Computed values

[hybrid DFT (HSE06)] MgBe2S3 (Cc): calculated minimum direct band gap = 4.36 eV, theoretical density = 2.29 g/cm3, formation energy ΔEcp relative to the most competing phases = 64 meV/atom
[hybrid DFT (HSE06)] GdInO3 (P63cm): calculated minimum direct band gap = 3.67 eV, calculated energy gap including spin-orbit interaction = 3.42 eV
[hybrid DFT (HSE06)] Ti₂Ba₃O₇ (Fmm2, no. 42): calculated minimum direct band gap = 4.03 eV
[hybrid DFT (HSE06)] SnHgCu₂Te₃S (Cm, no. 8): calculated minimum direct band gap = 0.43 eV
[hybrid DFT (HSE06)] CuPt-type In₀.₅Ga₀.₅P: calculated minimum direct band gap = 1.48 eV, theoretical density = 4.45 g/cm3, formation energy ΔEcp relative to the most competing phases = 40 meV/atom [expt.: band gap 1.85 eV (CuPt-ordered, 298 K, ordered alloy, smallest gap observed)]
[DFT (r2SCAN)] Tl2CeCu2Se4 (C2/m): calculated minimum direct band gap = 0.36 eV
[hybrid DFT (HSE06)] SnCdAg₂Te₃S (Cm, no. 8): calculated minimum direct band gap = 0.66 eV, calculated energy gap including spin-orbit interaction = 0.54 eV
[hybrid DFT (HSE06)] SnPb₃Te₄ (P4/mmm, no. 123): calculated minimum direct band gap = 0.67 eV
[hybrid DFT (HSE06)] Bi2FeS4 (Pnma): calculated minimum direct band gap = 2.00 eV, calculated energy gap including spin-orbit interaction = 1.70 eV
[hybrid DFT (HSE06)] aluminium phosphate (I4̄, no. 82): calculated minimum direct band gap = 7.79 eV
[HSE06+D3] chalcopyrite CdGeAs2 (I-42d): calculated minimum direct band gap = 0.71 eV, calculated energy gap including spin-orbit interaction = 0.65 eV, theoretical density = 5.74 g/cm3, formation energy ΔEcp relative to the most competing phases = -11 meV/atom [expt.: band gap 0.53 eV, band gap 0.53 eV (chalcopyrite, 298 K), density 5.6 g/cm³ (crystalline state)]
[hybrid DFT (HSE06)] TbLiRb₂Cl₆ (Fm3̄m, no. 225) (remark: 4f levels left out): calculated minimum direct band gap = 6.41 eV
[hybrid DFT (HSE06)] zinc aluminum telluride (I4̄, no. 82): calculated minimum direct band gap = 2.53 eV, calculated energy gap including spin-orbit interaction = 2.23 eV
[hybrid DFT (HSE06)] ordered AlSb₀.₅P₀.₅ (I4̄2d, no. 122): calculated minimum direct band gap = 1.80 eV
[HSE06+D3] Al₂GaP₃ (Cc, no. 9): calculated minimum direct band gap = 2.58 eV, theoretical density = 3.02 g/cm3, formation energy ΔEcp relative to the most competing phases = 4 meV/atom
[hybrid DFT (HSE06)] Ba₃RhC₃N₃ (P6₃/m, no. 176): calculated minimum direct band gap = 1.55 eV
[hybrid DFT (HSE06)] BaCd2P2 (P-3m1): calculated minimum direct band gap = 1.49 eV, calculated energy gap including spin-orbit interaction = 1.46 eV, theoretical density = 5.48 g/cm3, formation energy ΔEcp relative to the most competing phases = -86 meV/atom [expt.: band gap 1.51 eV (extrapolated with Varshni's formula, for 0 K, by photoluminescence), band gap 1.46 eV (powder, photoluminescence)]
[hybrid DFT (HSE06)] CaCN2 (R-3m): calculated minimum direct band gap = 5.59 eV, theoretical density = 2.28 g/cm3, formation energy ΔEcp relative to the most competing phases = -430 meV/atom [expt.: density 2.29 g/cm³ (trigonal, 293 K)]
[hybrid DFT (HSE06)] GaInZn₂O₅ (P6₃/mmc, no. 194): calculated minimum direct band gap = 3.07 eV, theoretical density = 6.20 g/cm3, formation energy ΔEcp relative to the most competing phases = 13 meV/atom [expt.: band gap 3.16 eV (powder, diffuse reflectance)]
[r²SCAN+rVV10] In₃AsSe₃ (Cm, no. 8): calculated minimum direct band gap = 0.47 eV
[hybrid DFT (HSE06)] CoLiSbO₄ (Imma, no. 74): calculated minimum direct band gap = 2.90 eV
[hybrid DFT (HSE06)] barium ferrate (I4₁/a, no. 88): calculated minimum direct band gap = 3.05 eV
[hybrid DFT (HSE06)] ZnCdMg₂S₄ (I4̄2m, no. 121): calculated minimum direct band gap = 3.46 eV
[r²SCANh] sillenite ZrBi₁₂O₂₀: calculated minimum direct band gap = 3.88 eV, calculated energy gap including spin-orbit interaction = 3.15 eV, theoretical density = 9.01 g/cm3, formation energy ΔEcp relative to the most competing phases = 28 meV/atom
[hybrid DFT (HSE06)] orthorhombic scandium tungstate: calculated minimum direct band gap = 5.87 eV
[hybrid DFT (HSE06)] TeS2 (R-3m): calculated minimum direct band gap = 1.39 eV, theoretical density = 3.83 g/cm3, formation energy ΔEcp relative to the most competing phases = 190 meV/atom
[hybrid DFT (HSE06)] β-InSe (P63/mmc): calculated minimum direct band gap = 1.07 eV [expt.: band gap 1.34 eV (single crystal, 17 K, optical absorption edge)]
[r²SCANh] 1:2 ordered perovskite barium calcium niobate: calculated minimum direct band gap = 4.30 eV, calculated energy gap including spin-orbit interaction = 4.16 eV, theoretical density = 5.91 g/cm3, formation energy ΔEcp relative to the most competing phases = -59 meV/atom
[HSEsol] tetragonal yttrium pyrogermanate: calculated minimum direct band gap = 5.91 eV, theoretical density = 5.14 g/cm3, formation energy ΔEcp relative to the most competing phases = 24 meV/atom
[HSE06+D3] Cd₂HgSe₂S (Cmc2₁, no. 36): calculated minimum direct band gap = 1.25 eV, theoretical density = 6.37 g/cm3, formation energy ΔEcp relative to the most competing phases = 21 meV/atom
[hybrid DFT (HSE06)] AgAsO₂ (C2, no. 5): calculated minimum direct band gap = 3.85 eV
[r²SCANh] Bi2O2(TeO3) (Aem2): calculated minimum direct band gap = 3.39 eV, calculated energy gap including spin-orbit interaction = 3.27 eV, theoretical density = 7.79 g/cm3, formation energy ΔEcp relative to the most competing phases = -46 meV/atom [expt.: band gap 3.21 eV, density 7.78 g/cm³ (smirnite, specific gravity)]